Calculated properties

Within rigid-ion Morse (force field), Ge₂O₆Sn (No. 21) (remark: without LO-TO splitting) is found to have a highest Γ-point phonon frequency of 1036 cm⁻¹.
When Al2O3 (corundum, R-3c) is measured, the highest zone-centre phonon is 751 cm⁻¹ (ceramic, Raman backscattering). Within r2SCAN, θ-Al₂O₃ (remark: without LO-TO splitting) is found to have a highest Γ-point phonon frequency of 843 cm⁻¹.